Simulation summary

tetragonal UOTe (space group #129), point defect Cl$_{O}$, substituted fraction x = 1/8; PBEsol (remark: doubtful); near-Fermi-level density of states (DOS, window half-width ≈ 0.4 eV) 1.726 states/eV per atom; spin polarization P close to the Fermi level 93.47 %
2H-ScCuO$_2$; r²SCAN; lattice parameter along the a axis 3.216 Å; unit-cell edge length c 11.35 Å [experimental value: a = 3.216, c = 11.409 Å (11 K, diffraction)]
triclinic KBr$_3$ (1 1 0) surface (space group #2), 10.9 Å thick layer; HSE06; calculated VBM–CBM gap 2.9 eV
trigonal BaIrAlO$_6$ (11$\bar{2}$0) surface (space group #149), 7.6 Å thick layer; HSE06; calculated smallest direct gap 1.048 eV
La5RuSe4 (space group I4/m), (100) surface, 9.5 Å film; rMS-RPBEl; calculated VBM–CBM gap 0.0 eV
La8SiGe7 (space group Cm); r²SCAN; average bond length from Ge to its 2 closest atoms 2.696 Å; average bond length from Si to its 2 closest atoms 2.616 Å
BaMgPt2Al (space group I-4m2); r²SCAN; near-Fermi-level density of states (DOS, window half-width ≈ 0.2 eV) 0.430 states/eV per atom
monoclinic RhTeBr (space group #12), freestanding sheet, 1-layer slab; r2SCAN+D3(BJ)-ATM; ionization potential (IP) 5.7 eV
tetragonal NpOSe (1 0 0) surface (space group #129), 3.8 Å thick layer; PBEsol (remark: doubtful: the result may have an error that comes from the set-up or the analysis); largest on-site spin moment 2.669 μ_B
monoclinic Ca$_2$CrNbO$_6$ (0 1 0) surface (space group #14), 8.2 Å thick layer; r2SCAN+rVV10 (remark: not the ground state; doubtful: it includes the strain energy of another functional's geometry); specific surface energy 1.8 J/m2
cubic Cs$_2$LuAgCl$_6$ (space group #225), point defect Ag$_{Cs}$[0], vs. pure elements, 40 atoms/cell; MS0 (remark: doubtful: it includes the strain energy of another functional's geometry); defect formation energy 4.4 eV
monoclinic SrMg$_2$Zn$_2$O$_5$ (space group #12); PBEsol; calculated VBM–CBM gap 2.0 eV
tetragonal TaCu$_5$ (1 1 0) surface (space group #123), 3.8 Å thick layer; r2SCAN+D3(BJ)-ATM+SOC; near-Fermi-level density of states (DOS, window half-width ≈ 0.2 eV) 0.661 states/eV per atom
monoclinic Ti$_2$Nb$_3$N$_5$ (space group #12); r²SCAN; lattice parameter along the a axis 9.657 Å; b lattice parameter 4.327 Å; unit-cell edge length c 6.881 Å; crystallographic density D$_x$ 7.204 g/cm³; nearest-neighbor distance averaged over all atoms 2.133 Å; conventional-cell β 134.6 deg
orthorhombic YLu$_3$Sc$_4$In$_4$O$_2$ (space group #38); SevenNet-0 (machine-learned potential); formation enthalpy -1.2 eV atom⁻¹
monoclinic Sb$_3$AsSe$_6$ (space group #11), freestanding sheet, 2-layer-thick film; rev-vdW-DF2; ionization potential (IP) 4.9 eV
tetragonal WIr (1 1 0) surface (space group #123), 7.8 Å thick layer; r2SCAN+SOC; work function Φ 4.9 eV
monoclinic Cu$_4$Ag$_4$Al (space group #8); HSE12; calculated VBM–CBM gap 0.0 eV
tetragonal In$_6$AlSb$_7$ (space group #119), point defect Ga$_{In}$ (site 1 of 3), substituted fraction x = 1/12; r²SCAN; calculated maximum gap around the Fermi energy 0.269 eV; calculated HOMO-LUMO energy gap ΔE$_{HL}$ 0.269 eV
monoclinic Ga$_2$Al$_3$BAs$_6$ (space group #8), point defect Al$_{i}$[0], vs. pure elements, 72 atoms/cell; HSE06 (remark: doubtful: it includes the strain energy of another functional's geometry); defect formation energy 1.6 eV
ZrCuSn (space group P-6m2), Pb substituting for Sn, 1 in 12; PBEsol; near-Fermi-level density of states (DOS, window half-width ≈ 0.4 eV) 0.445 states/eV per atom
trigonal SrPb$_2$Te$_3$ (space group #164); LDA (remark: doubtful: it includes the strain energy of another functional's geometry); formation enthalpy -0.8 eV atom⁻¹
Ca2PN3 (space group Cmce), (001) surface, 16.8 Å film; LDA (remark: doubtful: it includes the strain energy of another functional's geometry); specific surface energy 1.4 J/m2
ZrPt8 (space group I4/mmm); SevenNet-0 (machine-learned potential); V/N 16 A^3/atom
tetragonal BaCrO$_4$ (space group #88), point defect Mo$_{Cr}$, substituted fraction x = 1/10; r²SCAN; substitution energy E$_{sub}$ -1.1 eV
trigonal AuInBi (space group #156); r²SCAN; elastic stiffness c44 13.28 GPa; VRH Poisson's ratio 0.418; polycrystalline longitudinal sound velocity 2.785 km/s; aggregate shear-wave velocity V$_S$ 1.047 km/s; Debye temperature Θ$_D$ from the average sound velocity 118.8 K
rhombohedral Ta$_{12}$Cr (10$\bar{1}$1) surface (space group #166), 9.2 Å thick layer; HSE06; work function Φ 4.1 eV
tetragonal Y$_4$Ga$_2$O (1 0 0) surface (space group #139), 6.7 Å thick layer; PBEsol; specific surface energy 1.2 J/m2
monoclinic Pb$_4$Cd$_3$S$_7$ (space group #8), point defect H$_{i}$[0], vs. pure elements, 42 atoms/cell; PBEsol; defect formation energy 1.4 eV
orthorhombic Fe$_2$Ru$_3$CoAl$_6$ (space group #38); r²SCAN; net magnetization 0.3 μ_B/atom
Y2NiZn (space group P4/mmm); HSE06; near-Fermi-level density of states (DOS, window half-width ≈ 0.2 eV) 0.463 states/eV per atom; average band velocity magnitude at E$_F$ 5.852 10⁵ m/s
orthorhombic NbMoSSe$_3$ (space group #25), point defect P$_{S}$, substituted fraction x = 1/4; MS0; near-Fermi-level density of states (DOS, window half-width ≈ 0.4 eV) 0.470 states/eV per atom